r2SCAN+D3(BJ) gives Hf2SnS2Se4 [P3m1] (+1.5% biaxial strain in the (0001) plane) a computed band-gap energy of 0.83 eV. LDA gives Cd2Si2P3Sb [#5] a computed band-gap energy of 0.74 eV. HSE06 predicts that BeO [P42/mnm] (-1.2% biaxial strain in the (100) plane) has a computed band-gap energy of 9.22 eV. In experiments on unstrained BeO (P63mc), the band gap is 10.59 eV (ground-state structure, not zinc-blende). HSE06+D3(BJ) predicts that 3R-TaSe2 (at a pressure of 2 GPa) has a computed band-gap energy of 0.00 eV. Experimentally, TaSe2 (R3m) at ambient pressure has a band gap of 0 eV (a metal, no gap). GW (G0W0 from HSE06) gives In2Ga2AlP5 [R3m] a computed band-gap energy of 2.07 eV. HSE12s predicts that NaLiBe2As2 [P-3m1] (on the lattice of NaLiBe2P2) has a computed band-gap energy of 1.83 eV. r2SCAN-L predicts that Au2GaSb [R3m] has a computed band-gap energy of 0.00 eV. HSE06 predicts that NiAuIn2 [#164] has a computed band-gap energy of 0.00 eV.